We ran r²SCAN on N substituting for O in Al2O3 in R-3 (1 in 24) (remark: doubtful) and found that its largest spin moment on one atom is 0.543 μB.

We ran optB88-vdW on a neutral Y-on-Ta antisite defect (Y_Ta) in M'-O4TaY in P2/c, No. 13 (24-atom supercell) and found that its theoretical widest gap near the Fermi level is 3.615 eV and its theoretical gap between filled and empty levels is 0.285 eV. When undoped O4TaY (P2/c) is measured, the band gap is 5.1 eV (powder, absorption edge and luminescence excitation).

We ran LDA on HfPtSe2Te2 in Pm, No. 6 and found that its volume is 24 Å³ per atom.

We ran PBE on 211 MAX phase AlCNb2 and found that its volume is 15 Å³ per atom.

When AsIn6P4Sb in Cm, No. 8 is calculated with PET-MAD-S 1.6+D3(BJ) (machine-learned potential), the bulk modulus is 61 GPa.

When LiSbSe2 in Cm, No. 8 is calculated with PBEsol (remark: doubtful: it includes the strain energy of another functional's geometry), the formation energy is -0.6 eV per atom.

We ran PBEsol on a (010)-oriented O2Zr surface in Pnma, No. 62 (6.0 Å slab) and found that its ionization energy is 7.4 eV.

We ran r²SCAN on Co2FeMnP2 in Pmn21, No. 31 and found that its theoretical band gap is 0.0 eV.

We ran PBEsol on a (100)-oriented PSnSr surface in P4/nmm, No. 129 (10.8 Å slab) and found that its surface energy is 0.7 J/m².

When a two-dimensional (2D) nanosheet of ordered AlS0.5Se0.5 is calculated with PBEsol, the lattice constant a is 3.629 Å, the mean distance to the nearest neighbour is 2.380 Å, the height between the outermost atoms is 4.838 Å and the mean distance from S to its 3 nearest neighbours is 2.336 Å.

When a two-dimensional (2D) nanosheet of ordered GeSe0.75S0.25 is calculated with LDA+SOC (remark: doubtful: it includes the strain energy of another functional's geometry), the energy of mixing from GeSe and GeS as such sheets is 3.694 meV/atom.

We ran r²SCAN on a (0001)-oriented α-quartz GeO2 surface (9.5 Å slab) (remark: doubtful: it includes the strain energy of another functional's geometry) and found that its surface energy is 0.8 J/m².

We ran r²SCAN on a neutral Ca vacancy defect (Vac_Ca) in C15 CaIr2 in Fd-3m, No. 227 (24-atom supercell) and found that its density of states within about 0.4 eV of the Fermi level is 0.826 states/eV per atom.

When a (001)-oriented CdClS2Sb surface in Pnma, No. 62 (12.8 Å slab) is calculated with HSE06, the electron affinity is 4.3 eV.

When a neutral C vacancy defect (Vac_C) (site 2 of 3) in C5Hf3W3 in Cm, No. 8 (33-atom supercell) is calculated with r²SCAN, the mean outward shift of the defect site's first shell of neighbours is 0.033 Å and the largest shift of a host atom is 0.073 Å.

We ran LDA on Cl substituting for Se (site 3 of 4) in a sheet of Ta3CrSe8 (1 in 24) and found that its work function is 5.0 eV.

When a neutral Zr-on-Nb antisite defect (Zr_Nb) in B8Nb3Zr in P6/mmm, No. 191 (24-atom supercell) is calculated with r²SCAN, the density of states within about 0.4 eV of the Fermi level is 0.269 states/eV per atom.

We ran PBE on PtCdPb in P4/nmm and found that its lowest optical phonon at the zone centre (negative if imaginary) is 54.52 cm⁻¹.

We ran PBEsol on the (100) surface of Hf3Ge2 in P4/mbm (14.2 Å film) and found that its density of states within about 0.2 eV of the Fermi level is 0.809 states/eV per atom.

When a (001)-oriented rock-salt NSc surface in Fm-3m, No. 225 (6.8 Å slab) is calculated with LAK (remark: doubtful: it includes the strain energy of another functional's geometry), the surface energy is 1.3 J/m².

When ordered Si1.75Ge1.25N4 in P1, No. 1 is calculated with MACE-MPA-0 (machine-learned potential), the formation energy is -0.7 eV per atom.

We ran PBE on a (100)-oriented ordered Ga0.2Al0.8As surface in I-4, No. 82 (4.5 Å slab) and found that its ionization energy is 4.5 eV.

When an O atom occupying a N lattice site (O_N) in BaCa2NSb in P4/mmm, No. 123 (dopant: O, 25%) is calculated with PBE, the theoretical gap between filled and empty levels is 0.000 eV.

We ran MACE-MPA-0+D3(BJ) (machine-learned potential) on a two-dimensional (2D) nanosheet of Sb2Te3 in R-3m, No. 166 (2 monolayers) and found that its cleavage energy is 0.5 J/m².

When a two-dimensional (2D) nanosheet of 3R-S2Ta (layer number N = 1) is calculated with MACE-MPA-0 (machine-learned potential) (remark: doubtful: it includes the strain energy of another functional's geometry), the formation energy is -1.1 eV per atom.

When VNbO4 in Cmmm is calculated with MACE-MPA-0 (machine-learned potential), the volume is 12 Å³ per atom.

We ran Vashishta (force field) on low quartz (O2Si) and found that its volume is 13 Å³ per atom. In experiments on O2Si (P3221), the volume is 12.56 Å³/atom (diffraction).

When a (11-20)-oriented CGeSiSn surface in P3m1, No. 156 (5.6 Å slab) is calculated with AM05, the density of states within about 0.2 eV of the Fermi level is 0.348 states/eV per atom.

When a (11-20)-oriented CSTl2V surface in P-6m2, No. 187 (6.8 Å slab) is calculated with r²SCAN+rVV10 (remark: doubtful: it includes the strain energy of another functional's geometry), the surface energy is 0.5 J/m².

When a (001)-oriented MgN2Ti surface in Pnma, No. 62 (3.6 Å slab) is calculated with MACE-MPA-0+D3(BJ) (machine-learned potential), the surface energy is 1.9 J/m².

We ran r²SCAN+D3(BJ) on a two-dimensional (2D) nanosheet of AlSe in C2/m, No. 12 (layer number N = 1) and found that its electron affinity is 3.4 eV.

We ran PBEsol on a neutral In vacancy defect (Vac_In) in ordered In0.5Al1.5O3 in R3, No. 146 (40-atom supercell) and found that its mean outward shift of the defect site's first shell of neighbours is 0.083 Å and its largest shift of a host atom is 0.244 Å.